indium antimonide-IV (space group Cmcm, orthorhombic), +2.4% uniaxial deformation along [100]; HSE12s (remark: without LO-TO splitting); top zone-centre optical mode 162 cm-1; vs experiment: unstrained InSb (zincblende, F-43m): highest zone-centre phonon = 179.6 cm⁻¹ (300 K, polarized micro-Raman)
TeS2 (space group Fdd2); MGGAC; computed minimum direct energy gap 2.207 eV